| Compound | Space group | Case | lab value | Theory | Remark | Result |
|---|---|---|---|---|---|---|
| As₂Ca₂CsRb | P4mm | - | - | DFT-r2SCAN | - | calculated band gap 1.78 eV |
| CdHg₄Se₂Te₃ | R3m | - | - | GAM | - | volume 36.6 Å³ per atom |
| O₂Si | C2 | - | O2Si (P3221): volume = 12.56 Å³/atom (298 K, diffraction) | DFT (LDA) | - | volume 16.5 Å³ per atom |
| KLa2RuO6 | C2/m | - | - | DFT-HSE06 | not the ground state; without LO-TO splitting | highest zone-center phonon 707 cm⁻¹ |
| Cl₄CsK₃ | Cmmm | under biaxial strain of +3% in the (010) plane | - | DFT-HSE06 | - | lattice constant a 9.547 Å; lattice constant b 12.95 Å; lattice constant c 4.748 Å; density 2.218 g/cm³; mean distance to the nearest neighbour 3.209 Å; shortest distance from Cl to its first shell of neighbours 3.116 Å |
| LiSe₃V | Cm | - | - | DFT-HSE06 | - | lattice constant a 12.92 Å; lattice constant b 3.889 Å; lattice constant c 5.828 Å; density 3.755 g/cm³; mean distance to the nearest neighbour 2.298 Å; mean distance from Se to its nearest neighbour 2.250 Å |
| Ag₂GaSn | P4/mmm | - | - | HISS | - | density of states within about 0.2 eV of the Fermi level 0.260 states/eV per atom; mean Fermi velocity 13.68 10⁵ m/s |
| rutile-type O₂Zr | P4₂/mnm | under biaxial strain of +1% in the (001) plane | - | DFT-r2SCAN | - | energy relative to the unstrained cell 2.528 meV/atom; mean in-plane stress, positive in tension 3.402 GPa |